cubic Mg4Al6O13 in No. 217 / hybrid DFT (HSE06) / calculated energy band gap: 5.60 eV
Ti2ZnN in P-3m1 / revTPSS / cell volume per atom: 12.8 Å³/atom
Fe2Ni3 in C2/m / DFT (r2SCAN) / largest atomic magnetic moment: 3.03 μB / Js: 1.68 T / unsigned degree of spin polarisation at EF: 59 % / magnetic energy difference ΔE = E_other − EFM (lowest-energy other order): 88 meV per magnetic atom [lab value: Fe0.4Ni0.6 (alloy, Fm-3m): saturation moment per atom 1.5 μB (magnetisation)]
W9PbAs2 in P4/mmm / DFT (r2SCAN) / theoretical density: 16.20 g/cm³ / signed distance to the hull of all other phases (positive above): 87 meV atom⁻¹ / DOS at EF: 0.43 per eV per atom
MnBe2As2 in P-3m1 / DFT (r2SCAN) / shear modulus G: 48 GPa / Young modulus: 120 GPa
orthorhombic MoCoIr2(001) surface in No. 63 / DFT (r2SCAN) (remark: on (001), O next to Mo, H to Co, Ir and Mo) / final-state energy for H2O dissociation onto adjacent sites (r2SCAN): -1.20 eV
cubic Sc2Fe3Co in No. 215 / DFT (r2SCAN) / theoretical density: 6.07 g/cm³ / signed distance to the hull of all other phases (positive above): 14 meV atom⁻¹ / atomisation energy per atom: 4.70 eV/atom / DOS at EF: 0.34 per eV per atom
tetragonal MoFe4Sb4 in No. 87 / DFT (r2SCAN) / incompressibility: 66 GPa
rhombohedral LiAsTeO6 in No. 146 / DFT (r2SCAN) / theoretical density: 4.84 g/cm³ / signed distance to the hull of all other phases (positive above): 15 meV atom⁻¹ / atomisation energy per atom: 4.00 eV/atom
monoclinic Mg7Ni4V3O16 in No. 10 / hybrid DFT (HSE06) / cell volume per atom: 9.8 Å³/atom
triclinic Cs5InTa6F36 in No. 1 / DFT (r2SCAN) / cell volume per atom: 17.9 Å³/atom
ZnF2 in Fm-3m / DFT (r2SCAN) / net spin moment: 0.00 μB/atom
monoclinic Al3RhO6 in No. 7 / DFT (r2SCAN) / E_form: -2.66 eV/atom
Ba2In5As5 in Pnma / r²SCAN+rVV10 / incompressibility: 47 GPa
orthorhombic MgB12C2 in No. 74 / DFT (r2SCAN) / incompressibility: 234 GPa
BiCuS2 in P3m1, (11-20) surface / DFT (r2SCAN) / surface energy σ: 0.35 J m⁻²